We ran PBEsol on Li₂BaS₂ [I4/mmm] and found that its calculated direct band gap is 1.808 eV.

When CaSb₂SnO₆ [R3] is calculated with PBEsol, the V/N is 16 Å³ per atom.

When TiIrBi [F4̄3m] is calculated with r2SCAN, the ΔEf is -0.6 eV/atom.

We ran PBEsol on Y4Ag3AuTe2 [Imm2] and found that its ΔEf is -0.7 eV/atom.

When BeCu₂PbSe₄ [I4̄2m] is calculated with PBEsol, the K0 is 65 GPa.

We ran PET-OMat-S (machine-learned potential) on Pt₂IBr₃ [P1] and found that its speed of sound (shear waves, polycrystal) is 0.661 km/s and its elastic-constant Debye temperature TD is 66.20 K.

We ran MACE-MPA-0 (machine-learned potential) on Ca₅Mg [P6̄2m] and found that its V/N is 38 Å³ per atom.

When In₂GaAl₂Sb₅ [I4̄m2] is calculated with DD-r2SCANH+SOC, the calculated direct band gap is 0.796 eV.

We ran MACE-MPA-0 (machine-learned potential) on MgRuGa [Cmcm] and found that its K0 is 77 GPa.

We ran HSE06 on GeHf₃C₃Sn [Amm2] and found that its calculated VBM–CBM gap is 0.0 eV.

We ran r2SCAN on ZnHg₄SSeTe₃ [Cm] and found that its calculated VBM–CBM gap is 0.0 eV.

When Zr₅In [Cmmm] is calculated with HSE06, the lowest q = 0 optical phonon frequency ν_opt (minus sign if imaginary) is 112.7 cm^-1.

We ran HISS+SOC on ZnCuTeF [P4/nmm] and found that its density of electronic states g(E) within roughly 0.2 eV on either side of the Fermi level is 0.188 states/eV per atom.

When LiGaSSe [I2₁2₁2₁] is calculated with r2SCAN, the V/N is 22 Å³ per atom.

When Hf₃PtCu₂ [P4/mmm] is calculated with vdW-DF-cx, the density of electronic states g(E) within roughly 0.2 eV on either side of the Fermi level is 0.913 states/eV per atom.

We ran PET-MAD-S 1.6 (machine-learned potential) on InAl₃P₃Bi [P3m1] (P = 4.5 GPa) and found that its lowest q = 0 optical phonon frequency ν_opt (minus sign if imaginary) is 37.85 cm^-1.

We ran r2SCAN on Sn₂CGe [P3m1] (remark: without LO-TO splitting) and found that its ω_max(Γ) is 565 cm^-1.

We ran PBEsol on Sc₃PtIn₂ [P4/mmm] and found that its ΔEf is -0.7 eV/atom.

We ran r2SCAN on CsIO₃ [R3m] (remark: without LO-TO splitting) and found that its ω_max(Γ) is 768 cm^-1.

When wurtzite GaSb [P6₃mc] is calculated with HSE06 (remark: doubtful: it includes the strain energy of another functional's geometry), the energy relative to zinc blende is 11.04 meV per atom.

When TiIrGe [P-6m2] is calculated with SevenNet-l3i5 (machine-learned potential), the elastic stiffness c11 is 129.6 GPa, the elastic stiffness c12 is 259.5 GPa, the elastic stiffness c13 is 82.02 GPa, the elastic stiffness c33 is 177.3 GPa and the elastic stiffness c44 is 11.69 GPa.

We ran r2SCAN+D4 on Zn4Se3Te [I-42m] and found that its V/N is 24 Å³ per atom.

When Ba3CdO4 [Cmmm] (on the lattice of Ba3SrO4) is calculated with PBEsol, the calculated VBM–CBM gap is 1.2 eV.

When MgLa₂GeO₆ [R3̄] (+3% [112̄0] uniaxial strain) is calculated with WC, the calculated direct band gap is 4.212 eV.

When PdCoO₂ delafossite is calculated with r2SCAN (remark: without LO-TO splitting), the ω_max(Γ) is 714 cm^-1. Experimentally, it has a highest zone-centre phonon of 730 cm⁻¹ (delafossite, single crystal).

We ran PBEsol on TiMoGeC₃ [P3m1] and found that its lowest q = 0 optical phonon frequency ν_opt (minus sign if imaginary) is 60.66 cm^-1.

We ran r2SCAN+SOC on Li₂La₄Pd₃Pt₃ [I4/mmm] and found that its density of electronic states g(E) within roughly 0.4 eV on either side of the Fermi level is 0.383 states/eV per atom.

We ran HSE06 on In₃Ga₂P₂Sb₃ [C2] and found that its calculated direct band gap is 0.816 eV.

When rock salt BaO [Fm3̄m] ([001]–[110] shear strain: +3%) is calculated with r2SCAN, the ΔE vs. the undeformed cell is 2.074 meV per atom and the shear stress component is 1.035 GPa.

When IrBiS [P213] is calculated with PBEsol, the V/N is 19 Å³ per atom.

When RbKCd2P2 [P-3m1] is calculated with r2SCAN (remark: without LO-TO splitting), the ω_max(Γ) is 272 cm^-1.

When Ca2Al2Se5 [P-3m1] (+0.5% biaxial strain in the (0001) plane) is calculated with GLLB-SC, the calculated direct band gap is 2.373 eV.